Within vdW-DF-cx, CsCl-type RuAl is found to have a C33 of 336 GPa, a C44 of 132 GPa and a C66 of 132 GPa.
Experiment gives CdS (P63mc) a C33 of 93.8 GPa (wurtzite, 300 K), a C44 of 14.6 GPa (wurtzite) and a C66 of 16.3 GPa. wurtzite CdS [P63mc] was studied in r2SCAN, where its C33 equals 92.7 GPa, its C44 equals 14.8 GPa and its C66 equals 16.2 GPa.
SmAlO3 [Pnma] was studied in r2SCAN0, where its C33 equals 431 GPa, its C44 equals 161 GPa and its C66 equals 160 GPa.
Within optB86b-vdW, ScF3 [Pm-3m] is found to have a C33 of 245 GPa, a C44 of 18.5 GPa and a C66 of 18.5 GPa.